Computed values

Crystal  Space group  Case  Theory  Remark  Atomic volume [Å3/atom]  measured
monoclinic Sr6AsP2At3  C2/m  +1% uniaxial strain parallel to [100]  PET-MAD-S 1.6 (machine-learned potential)  -  37  -
trigonal BiAs5Se6Te3  P3m1  -  r²SCAN+D3(BJ)  -  25  -
tetragonal uranium rhodium silicide URh2Si2  I4/mmm  -  SevenNet-0 (machine-learned potential)  -  16  volume 16.08 Å³/atom (diffraction)
triclinic MnTiF6 (manganese hexafluorotitanate)  P-1  -2% isotropic strain within the (010) plane  PBEsol  -  14  -
C4H12CuN2O6  C2/c  -  r²SCAN+D3(BJ)  -  8  volume 8.51 Å³/atom (diffraction)
PaRu2In  Fm-3m  -  PET-MAD-S 1.6 (machine-learned potential)  -  18  -
hexagonal ditantalum nitride  P-31m  -0.75% isotropic strain within the (0001) plane  r2SCAN  -  13  -
Re5S2Se4Te4  P3m1  -  rev-vdW-DF2  -  21  -
orthorhombic Ir-Rh-Al-Cd compound Ir2Rh4Al3Cd3  Pmmm  -  PET-OMat-S (machine-learned potential)  -  15  -
tetragonal platinum nickel germanide PtNi3Ge2  P4mm  -  PBEsol  -  13  -
orthorhombic Pd-Ag compound Pd4Ag5  Immm  +3% isotropic strain within the (100) plane  EAM (force field)  -  16  -
orthorhombic Ru-Cu-Al compound RuCuAl  Imma  -  PBEsol  -  13  -
tetragonal Cr-Au-Ni compound CrAu2Ni  I-4m2  -  SevenNet-l3i5 (machine-learned potential)  -  16  -
monoclinic yttrium vanadium oxide YV2O6  C2/m  -  SevenNet-0 (machine-learned potential)  doubtful: it relaxed to a cell whose proportions differ from the given one's by over 8%  16  -
monoclinic InSeF  C2/m  -  SevenNet-0+D3(BJ) (machine-learned potential)  -  20  -
Sr3Zn4Si2  C2/m  +1.5% biaxial strain in the (001) plane  SevenNet-0 (machine-learned potential)  -  25  -
Rh2CoNiAl4  R-3m  -  PET-OMat-S (machine-learned potential)  -  13  -
tetragonal barium titanium tin oxide Ba2TiSnO6  P4/mmm  ordered P4/mmm structure with 67% unlike-atom pairs  PET-OMat-S+D3(BJ) (machine-learned potential)  -  14  -
Cu6AlSn  P-6m2  -  LDA  -  13  -
TaPd2Ni  I4/mmm  -  r2SCAN  -  14  -
Rh8Li3ZnGe4  I4/mmm  -  MACE-MPA-0 (machine-learned potential)  -  13  -
monoclinic In2PAs  Pm  +0.8% isotropic strain within the (001) plane  PET-MAD-S 1.6 (machine-learned potential)  -  27  -
tetragonal Ti-Ru-Ir compound Ti3Ru2Ir  P4/mmm  -  PBEsol  -  14  -
triclinic lanthanum yttrium aluminum oxide La4Y3AlO12  P-1  +1.2% isotropic strain within the (100) plane  r2SCAN  -  14  -